DFT results

At the r²SCAN+rVV10 level, orthorhombic Ba1 Ga2 S2 Te2 (Cccm) shows a square root of the per-axis mean-square displacement (MSD) of Ba at 0 K of 0.045 Å, a square root of the per-axis mean-square displacement (MSD) of Ga at 0 K of 0.046 Å, a square root of the per-axis mean-square displacement (MSD) of Te at 0 K of 0.042 Å and a square root of the per-axis mean-square displacement (MSD) of S at 0 K of 0.056 Å. According to r²SCAN, α-quartz-type BPO4 (300 K) has a cubic anharmonic force as a percentage of the harmonic force at classical thermal displacements of 12, a Γ_4ph as a percentage of Γ_total for heat-carrying phonons of 13 and a percentage contribution of tunneling to thermal conductivity of 4. According to r²SCAN+U, rhombohedral Ba1 Bi3 Fe3 O12 Ti1 (R3) (300 K) has an ω at 50% κph accumulation of 39 cm^-1 and an ω at 90% κph accumulation of 165 cm^-1. According to r²SCAN+SOC, conduction electrons in monoclinic K1 Nd1 O3 Pd1 (C2/m) (remark: The undoped crystal's own electrons and holes change the coefficient by 10 μV/K or more up to 10¹⁹ per cm³ at 900 K, and the second set's often at heavier doping and lower temperature too. Those values hang on the gap, and on giving electrons and holes the same relaxation time. r2SCAN usually makes a gap too narrow. In the DFT code and without spin-orbit coupling, HSE06 gives these bands a gap of 2.35 eV) has a Seebeck coefficient S at T = 300 K and doping concentration 1e+18 cm⁻³ of -614 uV/K, a Seebeck coefficient S at T = 300 K and doping concentration 1e+19 cm⁻³ of -416 uV/K, a Seebeck coefficient S at T = 300 K and doping concentration 1e+20 cm⁻³ of -222 uV/K and a Seebeck coefficient S at T = 300 K and doping concentration 1e+21 cm⁻³ of -45 uV/K. At the r²SCAN level, hexagonal Ba1 N7 Si4 Yb1 (P6_3mc) (600 K) shows a κL along a of 5.5 W/(m K), a κph ∥ b of 5.5 W/(m K) and a phonon thermal conductivity parallel to c of 6.2 W/(m K). At the r²SCAN level, monoclinic Ag2 Cr2 O7 (C2/m) shows a phonon contribution to the Helmholtz free energy (T = 50 K) of 65 meV per atom, a phonon contribution to the Helmholtz free energy (T = 100 K) of 61 meV per atom, a phonon contribution to the Helmholtz free energy (T = 200 K) of 45 meV per atom, a phonon contribution to the Helmholtz free energy (T = 298 K) of 21 meV per atom, a phonon contribution to the Helmholtz free energy (T = 600 K) of -88 meV per atom and a phonon contribution to the Helmholtz free energy (T = 1000 K) of -287 meV per atom. At the r²SCAN level, tetragonal Nd1 O4 V1 (I4_1/amd) shows a max. phonon frequency of 956 cm^-1, a highest zone-center longitudinal optical phonon frequency of 955 cm^-1, an arithmetic mean of the phonon frequencies of 379 cm^-1, a TD derived from the average phonon frequency of 727 K, a widest gap in the phonon density of states of 265 cm^-1 and a zero-point energy (ZPE) of 70.4 meV per atom. According to r²SCAN, rhombohedral Ca3 Ir1 O6 (R-3) (600 K) has a lattice component of thermal conductivity (κl) of 3.7 W/(m K), a phonon thermal conductivity of the isotopically pure crystal of 3.7 W/(m K), a κph with boundary scattering for 100 nm grains of 2.8 W/(m K), a lattice heat diffusivity of 1.3 mm²/s, an isochoric heat capacity Cv of 2.80 MJ/(m³ K) and a heat-capacity-weighted anharmonic linewidth-to-frequency ratio in percent of 3.5. According to r²SCAN+SOC, hole transport in K2NiF4-type K2MgF4 (remark: The holes are so heavy that they may hop rather than move in bands, which the calculation assumes) has a Seebeck coefficient S at T = 600 K and doping concentration 1e+18 cm⁻³ of 888 uV/K, a Seebeck coefficient S at T = 600 K and doping concentration 1e+19 cm⁻³ of 690 uV/K, a Seebeck coefficient S at T = 600 K and doping concentration 1e+20 cm⁻³ of 492 uV/K and a Seebeck coefficient S at T = 600 K and doping concentration 1e+21 cm⁻³ of 299 uV/K. According to HSE06+SOC, hole transport in triclinic Fe1 P4 Si4 (P1) has a Seebeck coefficient S at T = 900 K and doping concentration 1e+18 cm⁻³ of 723 uV/K, a Seebeck coefficient S at T = 900 K and doping concentration 1e+19 cm⁻³ of 526 uV/K, a Seebeck coefficient S at T = 900 K and doping concentration 1e+20 cm⁻³ of 334 uV/K and a Seebeck coefficient S at T = 900 K and doping concentration 1e+21 cm⁻³ of 178 uV/K. According to r²SCAN, the inner-shell 3d electrons of Nb atoms in tetragonal Au2 Nb3 (I4/mmm) (reference: niobium, in space group 229) has a Fermi-level-referenced binding energy (BE) of 202.96 eV, a shift in binding energy of 0.66 eV, a core-level shift in the initial-state approximation of 0.70 eV and a final-state screening contribution to the chemical shift of -0.04 eV. According to r²SCAN, Ti2FePtSb2 (I-42d) has a powder d_eff of 12.8 pm/V, a max. d_SHG (all polarizations parallel) of 17.5 pm/V and a Miller's delta of 0.002 pm/V. At the r²SCAN level, orthorhombic Ge1 Sc1 (Cmcm) shows a square root of the per-axis mean-square displacement (MSD) of Sc at 0 K of 0.044 Å and a square root of the per-axis mean-square displacement (MSD) of Ge at 0 K of 0.040 Å. At the r²SCAN level, monoclinic Dy1 P2 Se6 Tl1 (P2_1) shows a 1D RMS atomic displacement (Tl, 0 K) of 4.7 pm and a 1D RMS atomic displacement (Tl, 300 K) of 16.9 pm. At the r²SCAN+rVV10 level, tetragonal Br5 Cl1 Cs2 Th1 (I4mm) shows a max. phonon frequency of 289 cm^-1, a highest zone-center longitudinal optical phonon frequency of 289 cm^-1, an arithmetic mean of the phonon frequencies of 87 cm^-1, a TD derived from the average phonon frequency of 166 K, a widest gap in the phonon density of states of 64 cm^-1 and a zero-point energy (ZPE) of 16.1 meV per atom. At the r²SCAN level, hcp Hf shows a max. phonon frequency of 160 cm^-1, an arithmetic mean of the phonon frequencies of 107 cm^-1, a TD derived from the average phonon frequency of 205 K, a widest gap in the phonon density of states of 0 cm^-1, a zero-point energy (ZPE) of 19.8 meV per atom and a specific heat cv at 298 K of 0.136 J/g·K. Measurements on Hf (P63/mmc) find a Debye temperature of 252 K (compiled low-temperature limit). According to HSE06+SOC, hole transport in rhombohedral Ag2 O6 Te1 Ti1 (R3) has a peak τ-scaled power factor σS²/τ at 300 K of 30 ×10¹⁰ W/(m K² s), a peak τ-scaled power factor σS²/τ at 600 K of 37 ×10¹⁰ W/(m K² s) and a peak τ-scaled power factor σS²/τ at 900 K of 36 ×10¹⁰ W/(m K² s). At the HSE06+SOC level, hole transport in orthorhombic Ba4 In1 Nb1 O8 (Cmmm) shows a Seebeck coefficient S at T = 600 K and doping concentration 1e+18 cm⁻³ of 763 uV/K, a Seebeck coefficient S at T = 600 K and doping concentration 1e+19 cm⁻³ of 565 uV/K, a Seebeck coefficient S at T = 600 K and doping concentration 1e+20 cm⁻³ of 372 uV/K and a Seebeck coefficient S at T = 600 K and doping concentration 1e+21 cm⁻³ of 201 uV/K. At the r²SCAN level, rhombohedral Sc2 Se3 (R-3) shows an E_form of -1.95 eV/atom. According to r²SCAN+rVV10, Na2ZnGe2Se6 (I4/mcm) (at 300 K) has a κL along a of 0.73 W/(m K), a κph ∥ b of 0.73 W/(m K) and a phonon thermal conductivity parallel to c of 1.6 W/(m K). At the HSE06+SOC level, hole transport in monoclinic Ag4 Cd1 Ge2 S7 (Cc) shows a peak τ-scaled power factor σS²/τ at 300 K of 7.2 ×10¹⁰ W/(m K² s), a peak τ-scaled power factor σS²/τ at 600 K of 11 ×10¹⁰ W/(m K² s) and a peak τ-scaled power factor σS²/τ at 900 K of 11 ×10¹⁰ W/(m K² s). At the r²SCAN level, sternbergite (AgFe2S3) (Cmce) (at 300 K) shows a median velocity of phonons carrying heat along the best-conducting direction of 1.8 km/s and a median phonon scattering time for heat-carrying modes in the direction of best heat conduction of 22 ps. At the r²SCAN level, hexagonal C1 F1 O3 Rb1 Sr1 (P-6m2) shows a square root of the per-axis mean-square displacement (MSD) of Rb at 0 K of 0.051 Å, a square root of the per-axis mean-square displacement (MSD) of Sr at 0 K of 0.041 Å, a square root of the per-axis mean-square displacement (MSD) of C at 0 K of 0.056 Å, a square root of the per-axis mean-square displacement (MSD) of O at 0 K of 0.070 Å and a square root of the per-axis mean-square displacement (MSD) of F at 0 K of 0.080 Å. At the r²SCAN level, rhombohedral Hg1 In1 (R-3m) shows a Δa/a0 in percent at a ΔV/V0 of 1% of 0.51 and a per cent change in c-axis length for a unit-cell volume change of 1 per cent of -0.03.